Calculations on NiVSrAs2 in I-4m2, no. 119 with optPBE-vdW yield a density of electronic states g(E) within roughly 0.4 eV on either side of the Fermi level of 0.561 states/eV per atom, a spin polarisation in the vicinity of the Fermi level of 40.79 % and a highest spin moment of any atom of 1.148 μB.
Calculations on TaMo in I4/mmm with OFR2 yield a density of electronic states g(E) within roughly 0.4 eV on either side of the Fermi level of 0.673 states/eV per atom.
Calculations on AlIr2W in P4/mmm, no. 123 with PBEsol yield a lowest optical-branch frequency at the BZ center (negative for an imaginary mode) of 114.3 1/cm.
With r2SCANh, we obtain for SnGe9Si2 in P-4m2 a calculated width of the largest electronic gap close to EF of 0.746 eV and a calculated occupied-unoccupied gap of 0.746 eV.
Calculations on a (110)-oriented surface of PbZrO4 in I4_1/a, no. 88 (d_slab = 3.7 Å) with WC (remark: doubtful: it includes the strain energy of another functional's geometry) yield a surface energy per unit area of 1.0 J m⁻².
Calculations on Pb on the Ge site (PbGe) in ordered Sn0.5Ge0.125Si0.375 in Amm2, no. 38 (1 out of 4) with r²SCAN yield a substitution energy of 0.8 eV.
With HSE06, we obtain for Mn substituting for Cu in stannite Cu2CdSnS4 in I-42m (1 in 8) (remark: doubtful: it includes the strain energy of another functional's geometry) a substitution energy of -0.1 eV.
With PBEsol, we obtain for a neutral Al vacancy (VAl) (site 3 of 3) in Al3InSc3N7 in Cm, no. 8 (relative to the pure elements, supercell of 42 atoms) (remark: doubtful) a formation energy E_f of 7.7 eV.
With HSE06, we obtain for a neutral N vacancy in TaNO in I41md (30-atom cell) a calculated width of the largest electronic gap close to EF of 1.491 eV and a calculated occupied-unoccupied gap of 0.000 eV. In the lab, undoped TaNO (β) shows a band gap of 2.4 eV.
With r²SCAN, we obtain for a (11-20)-oriented surface of AlAgCo2 in P3m1, no. 156 (d_slab = 6.7 Å) a net magnetization of 0.9 μ_B/atom.
With optPBE-vdW, we obtain for P on the N site (PN) in Zr6N in C2/m, no. 12 (1 out of 4) (remark: doubtful: it includes the strain energy of another functional's geometry) a substitution energy of 2.3 eV.
With PBEsol, we obtain for FeW2MoS4 in P-1, no. 2 a ΔHf of -0.5 eV per atom.
Calculations on a neutral In vacancy (VIn) (site 1 of 4) in Ga2In4P5As in Pm, no. 6 (24-atom supercell) with HSE06 (remark: doubtful: the moment doesn't fit the electron count, so bands are partly filled on this k-mesh) yield a calculated width of the largest electronic gap close to EF of 0.617 eV, a calculated occupied-unoccupied gap of 0.000 eV, a total spin magnetic moment of the cell of 1.5 μB and a highest spin moment of any atom of 0.489 μB.
With PBEsol, we obtain for BiNa2Fr in Pmmn, no. 59 a density of electronic states g(E) within roughly 0.2 eV on either side of the Fermi level of 0.174 states/eV per atom, a G_VRH of 5.91 GPa, a Hill-averaged Young's modulus of 15.14 GPa, a Poisson's ratio (Voigt–Reuss–Hill average) of 0.281, a longitudinal wave velocity of the polycrystalline aggregate of 1.997 km s⁻¹ and a S-wave velocity of the polycrystalline material of 1.101 km s⁻¹.
With r2SCAN0, we obtain for Sn on the Si site (SnSi) in MgBa2Si2O7 in P-42_1m, no. 113 (1 out of 8) a calculated width of the largest electronic gap close to EF of 6.558 eV and a calculated occupied-unoccupied gap of 6.558 eV. When MgBa2Si2O7 (phase not stated) is measured, the band gap is 7.44 eV (approximate, host of Eu-doped phosphor, photoluminescence excitation).
With r²SCAN, we obtain for a (100)-oriented surface of Nb2CuO6 in P-1, no. 2 (d_slab = 10.9 Å) (remark: not the ground state) a surface energy per unit area of 0.8 J m⁻².
Calculations on a (100)-oriented surface of Sc2S2Se in Immm, no. 71 (d_slab = 7.4 Å) with rev-vdW-DF2 yield a calculated minimum direct band gap of 1.397 eV.
With HISS, we obtain for a (100)-oriented surface of ordered In0.2Al0.8P in I-4, no. 82 (d_slab = 4.4 Å) a calculated minimum direct band gap of 1.702 eV.
With PBEsol, we obtain for InZnPO in Pmc2_1, no. 26 a ΔHf of -0.7 eV per atom.
Calculations on Mo on the Ga site (MoGa) in GaInS3 in P6_1, no. 169 (1 out of 6) with r²SCAN yield a calculated width of the largest electronic gap close to EF of 1.002 eV and a calculated occupied-unoccupied gap of 0.294 eV. Measurements on undoped GaInS3 (P61) find a band gap of 2.73 eV (imaging spectroscopic ellipsometry).
With HSE06, we obtain for a (100)-oriented surface of Al2PtSrSi in I4mm, no. 107 (d_slab = 12.6 Å) a calculated band gap Eg of 0.0 eV.
With vdW-DF-cx, we obtain for a neutral H interstitial in CaY2Ag6 in P6/mmm (27-atom cell) a density of electronic states g(E) within roughly 0.4 eV on either side of the Fermi level of 0.562 states/eV per atom.
Calculations on a (010)-oriented surface of SnBaO3 in C2/c, no. 15 (d_slab = 10.4 Å) with PBEsol yield an E_vac − E_CBM of 2.6 eV. Experimentally, SnBaO3 (Pm-3m) has an electron affinity of 3.91 eV.
Calculations on a (100)-oriented surface of AlCu2LaMg in I-4m2, no. 119 (d_slab = 6.2 Å) with TM yield a work function Φ of 3.5 eV.
With PET-OMat-S+D3(BJ) (machine-learned potential), we obtain for Li3Ta2NbCo3Al3 in Imm2 a ΔHf of -0.4 eV per atom.
Calculations on PbAl11Ru2 in P1, no. 1 (dopants far apart) with HSEsol+SOC (remark: doubtful: it includes the strain energy of another functional's geometry) yield an energy of the pair relative to the two isolated defects of -0.206 eV.
With BEEF-vdW, we obtain for Pb on the Ti site (PbTi) (14-fold site) in Ti4GeN2 in Cmcm, no. 63 (1 out of 24) (remark: doubtful: it includes the strain energy of another functional's geometry) a substitution energy of 4.9 eV.
Calculations on BaV2O6 in P21/c with HSEsol yield a calculated minimum direct band gap of 3.571 eV.
With r²SCAN, we obtain for a neutral Sr vacancy (VSr) (next to 4 S and 2 Se) in ordered SrS0.2Se0.8 in I4/mmm, no. 139 (30-atom supercell) (remark: doubtful: the moment doesn't fit the electron count, so bands are partly filled on this k-mesh) a total spin magnetic moment of the cell of 1.539 μB and a highest spin moment of any atom of 0.720 μB.
Calculations on vanadium on the Ge site in chalcopyrite CdGeAs2 (1 out of 8) with r²SCAN yield a total spin magnetic moment of the cell of 1 μB and a highest spin moment of any atom of 1.296 μB.
With PBEsol, we obtain for a neutral Ta vacancy (VTa) (6-fold site) in Ta2TiMgO8 in C2, no. 5 (relative to the pure elements, supercell of 24 atoms) a formation energy E_f of 16.2 eV.
Calculations on Co6WTaTi8 in I4/mmm, no. 139 with PBEsol yield a density of electronic states g(E) within roughly 0.4 eV on either side of the Fermi level of 1.095 states/eV per atom, a highest Γ-point phonon frequency of the simulation cell of 327.3 1/cm and a mixing enthalpy with respect to P4/mmm Ti4WCo3 and P4/mmm Ti4TaCo3 of 8.684 meV atom⁻¹.